Simulation summary

| Crystal | Space group | System | Theory | Average volume per atom [Å^3/atom] | observed |
|---|---|---|---|---|---|
| Fe$_{4}$DyBaO$_{7}$ | P1, No. 1 | - | r2SCAN+U | 13.9 | - |
| Ni$_{5}$SbTe$_{2}$ | I4/mmm, No. 139 | - | PBEsol | 16.4 | - |
| Ca2AuSi2 | C2/m | - | r2SCAN | 22.3 | - |
| TaIn$_{31}$S$_{32}$ | Cm, No. 8 | - | r2SCAN | 24.2 | - |
| Sn$_{3}$Cu$_{2}$Ca$_{2}$ | Cmcm, No. 63 | - | r2SCAN | 23.1 | - |
| Al$_{4}$In$_{4}$Cu$_{8}$Te$_{15}$I | P1, No. 1 | - | HSEsol | 28.5 | - |
| In$_{3}$CuP$_{2}$S$_{2}$ | P$\bar{4}$m2, No. 115 | - | r2SCAN | 23.5 | - |
| Ta2Mo5 | R-3m | - | r2SCAN | 16.2 | - |
| AlZnSbS | R3m, No. 160 | - | r2SCAN | 24.7 | - |
| Ba2NbO4 | I4/mmm | - | r2SCAN | 16.1 | - |
| Sb$_{2}$Te$_{2}$S | R$\bar{3}$m, No. 166 | - | vdW-DF3-opt2 | 29.6 | - |
| LiSi$_{2}$N$_{3}$ | Cmc2$_{1}$, No. 36 | - | r2SCAN | 9.7 | - |
| Ti$_{3}$Sc$_{2}$Si$_{4}$ | Pnma, No. 62 | - | r2SCAN | 16.5 | - |
| KAg2AsSe4 | I222 | - | r2SCAN+rVV10 | 26.2 | - |
| ScNaS$_{2}$ | P6$_{3}$/mmc, No. 194 | non-spin-polarized | r2SCAN | 20.3 | - |
| diamond-cubic Ge | - | - | r2SCAN+rVV10 | 22.6 | volume 22.63 Å³/atom (diffraction) |
| Sr(SCN)2 | C2/c | - | r2SCAN | 19.2 | volume 19.12 Å³/atom (diffraction) |
| HgAg$_{6}$SiSe$_{6}$ | Pmn2$_{1}$, No. 31 | - | r2SCAN+rVV10 | 22.8 | - |
| BaSi3O4 | P-62c | - | r2SCAN | 15.2 | - |
| Be$_{3}$Ta | R$\bar{3}$m, No. 166 | non-spin-polarized | r2SCAN | 10.4 | - |
| HgAu2SnSeS3 | Cm | - | r2SCAN+rVV10 | 24.7 | - |
| ordered Mg$_{0.5}$Cd$_{0.5}$Te | R3m, No. 160 | - | r2SCAN | 34.6 | - |
| V$_{2}$TiBaO$_{8}$ | P$\bar{3}$m1, No. 164 | - | r2SCAN | 15.6 | - |
| orthorhombic GaLaO$_{3}$ | Pnma, No. 62 | - | r2SCAN+rVV10 | 11.7 | volume 11.74 Å³/atom (diffraction) |
| KZn(HPO₄)(H₂PO₄)·H₂O | P1̄ | - | r2SCAN+rVV10 | 10.8 | volume 11.41 Å³/atom (298 K, diffraction) |
| La7Os4C9 | C2/m | - | r2SCAN | 18.3 | - |
| TaAl$_{12}$Sr$_{7}$O$_{24}$Se$_{2}$ | P1, No. 1 | - | r2SCAN | 17.3 | - |
| Mg$_{11}$BaLi | C2/m, No. 12 | - | r2SCAN+rVV10 | 25.0 | - |
| Ru3Ir5 | I-4m2 | - | r2SCAN | 13.9 | - |
| BaNa$_{2}$Si$_{4}$ | Ima2, No. 46 | - | r2SCAN+rVV10 | 25.9 | volume 26.21 Å³/atom (296 K, diffraction) |
| Sn$_{3}$MgCa$_{3}$ | C2/m, No. 12 | - | r2SCAN+rVV10 | 28.7 | - |
| BiAsS$_{3}$ | P2$_{1}$2$_{1}$2$_{1}$, No. 19 | - | r2SCAN+rVV10 | 24.3 | - |